Calculated properties

r2SCAN gives rhombohedral AsCo₃O₈ (space group No. 166) (pressurized to 20 GPa) a lattice parameter along the a axis of 5.290 Å, a cell length c of 13.37 Å, a ρ of 5.838 g cm⁻³ and an average nearest-neighbor distance of 1.822 Å.

When VPt3 (Pm-3m) is measured, a = 3.879 Å (diffraction). r2SCAN predicts that VPt3 (space group Pm-3m) has a lattice parameter along the a axis of 3.898 Å, a ρ of 17.84 g cm⁻³, an average nearest-neighbor distance of 2.756 Å and a minimum nearest-neighbour distance for Pt of 2.756 Å.

PBEsol gives hexagonal CCr₅Ge₃ (space group No. 193) (uniaxial [0001] strain of -2.4%) a lattice parameter along the a axis of 7.048 Å, a cell length c of 4.789 Å, a ρ of 7.896 g cm⁻³, an average nearest-neighbor distance of 2.231 Å, a minimum first-shell coordination distance d_min of C of 1.979 Å and a maximum first-shell bond length around carbon of 1.979 Å.

r2SCAN gives orthorhombic BaO₄Tl₂ (space group No. 63) (uniaxial [001] strain of +1%) a lattice parameter along the a axis of 3.528 Å, a lattice constant b of 11.35 Å, a cell length c of 11.06 Å, a ρ of 9.154 g cm⁻³, an average nearest-neighbor distance of 2.282 Å and a minimum first-shell coordination distance d_min of Ba of 2.634 Å.

r2SCAN+rVV10 predicts that orthorhombic Mo₂ReTe₈V (space group No. 44) has a lattice parameter along the a axis of 3.534 Å, a lattice constant b of 28.28 Å, a cell length c of 6.136 Å, a ρ of 7.852 g cm⁻³, an average nearest-neighbor distance of 2.701 Å and a minimum first-shell coordination distance d_min of Re of 2.685 Å.

PBEsol predicts that cubic BaCrF₆ (space group No. 225) (UUD spin structure) has a lattice parameter along the a axis of 8.766 Å, a ρ of 2.991 g cm⁻³ and an average nearest-neighbor distance of 1.916 Å.

r2SCAN predicts that rhombohedral Co₄Ga₃Sn (space group No. 166) has a lattice parameter along the a axis of 4.119 Å, a cell length c of 20.46 Å, a ρ of 9.339 g cm⁻³ and an average nearest-neighbor distance of 2.463 Å.

r2SCAN predicts that orthorhombic PdPtSi (space group No. 38) (uniaxial [100] strain of +3%) has a lattice parameter along the a axis of 3.666 Å, a lattice constant b of 11.11 Å, a cell length c of 6.379 Å, a ρ of 12.63 g cm⁻³, an average nearest-neighbor distance of 2.426 Å and a minimum first-shell coordination distance d_min of Pt of 2.375 Å.

Measurements on Cu2GeHgS4 (stannite, I-42m) find a density of 5.53 g/cm³ (300 K, X-ray). r2SCAN predicts that orthorhombic Cu₂GeHgS₄ (space group No. 40) has a lattice parameter along the a axis of 7.908 Å, a lattice constant b of 7.614 Å, a cell length c of 10.79 Å, a ρ of 5.404 g cm⁻³ and an average nearest-neighbor distance of 2.300 Å.

r2SCAN+D3(BJ) gives monoclinic Br₂H₂OSZr₂ (space group No. 6) a lattice parameter along the a axis of 5.985 Å, a lattice constant b of 3.465 Å, a cell length c of 6.860 Å, a ρ of 4.754 g cm⁻³, an average nearest-neighbor distance of 2.251 Å and a conventional unit-cell parameter β of 105.5 deg.

r2SCAN predicts that monoclinic AgAu₄Sn (space group No. 12) has a lattice parameter along the a axis of 5.084 Å, a lattice constant b of 8.914 Å, a cell length c of 5.074 Å, a ρ of 15.24 g cm⁻³, an average nearest-neighbor distance of 2.933 Å and a conventional unit-cell parameter β of 105.9 deg.

r2SCAN predicts that tetragonal CoIn₈Sc₂ (space group No. 123) has a lattice parameter along the a axis of 4.480 Å, a cell length c of 11.82 Å, a ρ of 7.474 g cm⁻³ and an average nearest-neighbor distance of 2.929 Å.

In experiments on C13H6Cl2N3O2 (P21/c), a = 7.134 Å (single crystal, 293 K, single-crystal X-ray diffraction, on the paper's own axes). HSE06+D3 predicts that C13H6Cl2N3O2 (space group P21/c) (-3% biaxial strain in the (001) plane) has a lattice parameter along the a axis of 6.865 Å, a lattice constant b of 15.36 Å, a cell length c of 12.67 Å, a ρ of 1.674 g cm⁻³, an average nearest-neighbor distance of 1.206 Å and a minimum first-shell coordination distance d_min of N of 1.040 Å.

r2SCAN+rVV10 predicts that trigonal Hf₄S₄Se₆Sn (space group No. 156) (uniaxial [1-100] strain of +3%) has a lattice parameter along the a axis of 3.793 Å, a cell length c of 30.27 Å, a ρ of 6.431 g cm⁻³, an average nearest-neighbor distance of 2.616 Å, a minimum first-shell coordination distance d_min of Hf of 2.547 Å and a maximum first-shell bond length around hafnium of 2.703 Å.

r2SCAN predicts that orthorhombic PdSiTe (space group No. 29) ((100)-plane biaxial strain: +2%) has a lattice parameter along the a axis of 6.139 Å, a lattice constant b of 6.449 Å, a cell length c of 6.309 Å, a ρ of 6.971 g cm⁻³, an average nearest-neighbor distance of 2.503 Å and a minimum first-shell coordination distance d_min of Te of 2.621 Å.

PBEsol predicts that tetragonal Co₄CrGa₃ (space group No. 123) has a lattice parameter along the a axis of 2.841 Å, a cell length c of 11.29 Å, a ρ of 9.059 g cm⁻³, an average nearest-neighbor distance of 2.446 Å, a minimum first-shell coordination distance d_min of Cr of 2.419 Å and a maximum first-shell bond length around chromium of 2.419 Å.

In experiments on C22H8S6 (P-1), a = 3.894, b = 14.334, c = 16.551 Å (single crystal, 298 K, single-crystal X-ray diffraction, on the paper's own axes). r2SCAN+D3(BJ) predicts that triclinic C₂₂H₈S₆ (space group No. 2) (pressurized to 0.5 GPa) has a lattice parameter along the a axis of 3.799 Å, a lattice constant b of 13.97 Å, a cell length c of 16.46 Å, a ρ of 1.860 g cm⁻³, an average nearest-neighbor distance of 1.312 Å and a minimum first-shell coordination distance d_min of H of 1.080 Å.

r2SCAN+D3(BJ) gives C7H8Se (space group P21) (at 0.5 GPa) a lattice parameter along the a axis of 5.461 Å, a lattice constant b of 4.764 Å, a cell length c of 12.54 Å, a ρ of 1.759 g cm⁻³, an average nearest-neighbor distance of 1.152 Å and a minimum first-shell coordination distance d_min of H of 1.081 Å.

PBEsol gives Hf5Mn4Cu (space group P4/mmm) (+2.4% uniaxial strain along [110]) a lattice parameter along the a axis of 3.151 Å, a cell length c of 15.71 Å, a ρ of 12.52 g cm⁻³, an average nearest-neighbor distance of 2.671 Å, a minimum first-shell coordination distance d_min of Mn of 2.631 Å and a maximum first-shell bond length around manganese of 2.768 Å.

r2SCAN predicts that MoRh (space group P4/mmm) (-1.6% biaxial strain in the (001) plane) has a lattice parameter along the a axis of 2.684 Å, a cell length c of 3.948 Å, a ρ of 11.61 g cm⁻³, an average nearest-neighbor distance of 2.684 Å, a minimum first-shell coordination distance d_min of Rh of 2.684 Å and a maximum first-shell bond length around rhodium of 2.738 Å.

r2SCAN gives SnGe5Se5Te (space group P2/m) a lattice parameter along the a axis of 7.042 Å, a lattice constant b of 4.068 Å, a cell length c of 9.955 Å, a ρ of 5.848 g cm⁻³, an average nearest-neighbor distance of 2.821 Å and a conventional unit-cell parameter β of 90.09 deg.

PBEsol gives orthorhombic Mn₃Zn₁₁ (space group No. 71) ((001)-plane biaxial strain: -1%) a lattice parameter along the a axis of 2.629 Å, a lattice constant b of 11.53 Å, a cell length c of 12.70 Å, a ρ of 7.629 g cm⁻³, an average nearest-neighbor distance of 2.510 Å and a minimum first-shell coordination distance d_min of Zn of 2.434 Å.

r2SCAN gives SnSi4C (space group Imm2) (-3.6% biaxial strain in the (001) plane) a lattice parameter along the a axis of 3.534 Å, a lattice constant b of 3.642 Å, a cell length c of 16.58 Å, a ρ of 3.783 g cm⁻³, an average nearest-neighbor distance of 2.182 Å and a minimum first-shell coordination distance d_min of Si of 2.013 Å.

HSE06 gives hexagonal BMg₂N₃Zn (space group No. 194) ((0001)-plane biaxial strain: -0.75%) a lattice parameter along the a axis of 3.428 Å, a cell length c of 16.51 Å, a ρ of 3.299 g cm⁻³, an average nearest-neighbor distance of 1.736 Å, a minimum first-shell coordination distance d_min of Mg of 2.097 Å and a maximum first-shell bond length around magnesium of 2.098 Å.